We ran DFT-PBEsol on Sr2AuP in Fm-3m (remark: doubtful) and found that its static dielectric constant is 42.4.
When Cs3KBeBi2 in R3m is calculated with DFT-PBEsol, the electron effective mass is 0.24 electron masses.
We ran DFT (r2SCAN) on PbGe2Si2 in R3m (on the lattice of SnGe2Si2) and found that its density of states within about 0.2 eV of the Fermi level is 0.049 states/eV per atom.
When CaMg5Se6 in C2/m is calculated with SevenNet-l3i5+D3(BJ) (machine-learned potential), the lowest optical phonon at the zone centre (negative if imaginary) is 88.70 cm⁻¹.
We ran DFT-PBEsol on Ba2Ga2TaNbO10 in P-1 (+1.2% biaxial strain in the (001) plane) and found that its energy relative to the unstrained cell is 2.130 meV/atom and its mean in-plane stress, positive in tension is 1.955 GPa.
We ran r²SCAN+D3(BJ) on In4Se3S in R3m (at 1 GPa) and found that its lowest optical phonon at the zone centre (negative if imaginary) is 22.80 cm⁻¹.
When Cs2AuScH6 in Cm is calculated with hybrid DFT (HSE06) (remark: doubtful), the electron effective mass is 1.26 electron masses.
We ran DFT (LDA) on Ge6SiC in P3m1 (+1.5% biaxial strain in the (0001) plane) and found that its density of states within about 0.2 eV of the Fermi level is 0.089 states/eV per atom, its energy relative to the unstrained cell is 5.311 meV/atom and its mean in-plane stress, positive in tension is 2.941 GPa.
When Sn3TeSe5 in R3 (+0.75% biaxial strain in the (0001) plane) is calculated with DFT (LDA), the volume is 25.7 Å³ per atom.
We ran hybrid DFT (HSE06) on FeNi2Se4 in C2/m (remark: doubtful) and found that its largest spin moment on one atom is 3.649 μB.
We ran PET-MAD-S 1.6 (machine-learned potential) on ScHfZr2N in P4/mmm and found that its bulk modulus is 107 GPa.
We ran WC on NaMg4Sb3 in P4/mmm (at 2 GPa) (remark: doubtful: the gap is so narrow that the bands may be crossed or inverted) and found that its calculated band gap is 0.13 eV.
We ran PET-OMat-S+D3(BJ) (machine-learned potential) on CuAl3P2Se2 in P-4m2 (+2% biaxial strain in the (001) plane, other dimensions held) and found that its energy relative to the unstrained cell is 8.817 meV/atom and its mean in-plane stress, positive in tension is 3.259 GPa.
We ran DFT-PBEsol on LaSb2O4I in P4/mmm and found that its calculated smallest direct gap is 1.306 eV.
We ran EAM (force field) on PtAu2 in C2/m (+2.4% uniaxial strain along [100]) and found that its volume is 17.3 Å³ per atom.
When Zr2MoRh in Fm-3m is calculated with DFT-PBEsol, the elastic Debye temperature is 365.8 K.
When Al2TaNbSe8 in Immm is calculated with DFT-PBEsol, the density of states within about 0.4 eV of the Fermi level is 0.256 states/eV per atom.
We ran EAM (force field) on PtPd2 in Cmcm (-4.5% uniaxial strain along [001]) and found that its energy relative to the unstrained cell is 10.44 meV/atom and its uniaxial stress, positive in tension is -4.609 GPa.
When Au in Fm-3m (-1.5% uniaxial strain along [001]) is calculated with hybrid DFT (HSE06), the calculated band gap is 0.00 eV. As measured, unstrained Au (Fm-3m) has a band gap of 0 eV (a metal, no gap).
When Os2S5 in C2/m is calculated with optB86b-vdW (remark: doubtful), the density of states within about 0.2 eV of the Fermi level is 0.384 states/eV per atom.
When TbRu2B2 in I4/mmm is calculated with DFT (r2SCAN), the magnetic moment is 1.24 μB per atom.
We ran optB88-vdW on L10 FePt in P4/mmm (+3% uniaxial strain along [100]) and found that its density of states within about 0.2 eV of the Fermi level is 0.729 states/eV per atom, its mean Fermi velocity is 4.577 10⁵ m/s, its spin polarisation near the Fermi level is -45.83 %, its largest spin moment on one atom is 2.912 μB and its uniaxial stress, positive in tension is 7.184 GPa. Experimentally, FePt (P4/mmm) has an ordered moment of 2.8 μB (for Fe, by neutron diffraction, on a bulk sample).
When MgZn2Al2O6 in R3m is calculated with r²SCAN+D3(BJ) (remark: doubtful: it includes the strain energy of another functional's geometry), the formation energy is -2.56 eV per atom.
We ran PET-OMat-S (machine-learned potential) on VRuSi in I4mm and found that its bulk modulus is 210 GPa.
When Sc2ZrIn in P4/mmm (+2% biaxial strain in the (001) plane) is calculated with DFT (LDA), the lowest optical phonon at the zone centre (negative if imaginary) is 110.4 cm⁻¹.
We ran DFT (r2SCAN) on Sr2Cu in I4/mmm (on the lattice of Sr2Au) and found that its resistivity from phonons at 300 K (in the basal plane) is 25.75 μΩ cm, its resistivity from phonons at 300 K (along c) is 21.89 μΩ cm, its electron-phonon coupling constant λ is 0.370 and its electrons' mean free path at 300 K is 7.792 nm.
When In7P3Bi2Sb2 in R3m is calculated with r²SCAN+SOC, the calculated band gap is 0.00 eV.
When In3As2Sb in P31m is calculated with PET-OMat-S (machine-learned potential), the bulk modulus is 41 GPa.
When RbCd5 in P6/mmm is calculated with hybrid DFT (HSE06) (remark: doubtful: it includes the strain energy of another functional's geometry), the formation energy is -0.04 eV per atom.
When SnSi3 in Fmm2 is calculated with DFT-PBEsol, the volume is 24.5 Å³ per atom.
We ran PET-OMat-S (machine-learned potential) on BaCaSn in P4/nmm and found that its bulk modulus is 24 GPa.
We ran DFT-PBEsol on NaNbO2 in R3m and found that its formation energy is -2.33 eV per atom.